Simulation summary

1. MgGeN2 (space group R3m), biaxial ε_∥ = +0.75%, (0001) plane: MACE-MPA-0 (machine-learned potential) (remark: without LO-TO splitting) top zone-centre optical mode 776 cm⁻¹
2. Mg3SnGe2Si2N8 (space group P1): PET-OMat-S (machine-learned potential) (remark: without LO-TO splitting) top zone-centre optical mode 920 cm⁻¹
3. LiHS (space group Pmc2_1), uniaxial [010] strain of -3%, laterally clamped: DFT-PBEsol (remark: without LO-TO splitting) top zone-centre optical mode 2572 cm⁻¹
4. wurtzite GaN (space group P6_3mc), under uniaxial strain of -1.5% in the [0001] direction: PBE+D3(BJ) (remark: without LO-TO splitting) top zone-centre optical mode 684 cm⁻¹; vs expt.: unstrained GaN (P63mc): highest zone-centre phonon 692 cm⁻¹ (300 K, inelastic x-ray scattering)
5. Au3Ga3Sn2 (space group Pmm2): PET-OMAD-S (machine-learned potential) (remark: without LO-TO splitting) top zone-centre optical mode 212 cm⁻¹
6. Cd-In compound CdIn2 (space group Fm-3m): SevenNet-0 (machine-learned potential) (remark: without LO-TO splitting) top zone-centre optical mode 102 cm⁻¹
7. ordered Al0.8In0.2N (space group Immm): PET-OMat-S (machine-learned potential) (remark: without LO-TO splitting) top zone-centre optical mode 746 cm⁻¹
8. lanthanum iridium silicide LaIrSi3 (space group I4mm), biaxial ε_∥ = -1%, (001) plane: PET-OMat-S (machine-learned potential) (remark: without LO-TO splitting) top zone-centre optical mode 380 cm⁻¹
9. SiGe (space group P-3m1), +4.5% biaxial strain in the (0001) plane: GFN1-xTB (tight binding) (remark: without LO-TO splitting) top zone-centre optical mode 340 cm⁻¹; vs expt.: Si0.5Ge0.5 (diamond-type random alloy, Fd-3m): highest zone-centre phonon 490 cm⁻¹ (film, 300 K, Raman scattering)
10. Ti-Ta-Al compound TiTaAl2 (space group P4/mmm): PET-OMat-S (machine-learned potential) (remark: without LO-TO splitting) top zone-centre optical mode 305 cm⁻¹
11. hexagonal Pd2Si, under an applied pressure of 7.5 GPa: DFT (r2SCAN) (remark: without LO-TO splitting) top zone-centre optical mode 385 cm⁻¹
12. yttrium scandium nitride YSc2N3 (space group C2/m): DFT-PBE (remark: without LO-TO splitting) top zone-centre optical mode 599 cm⁻¹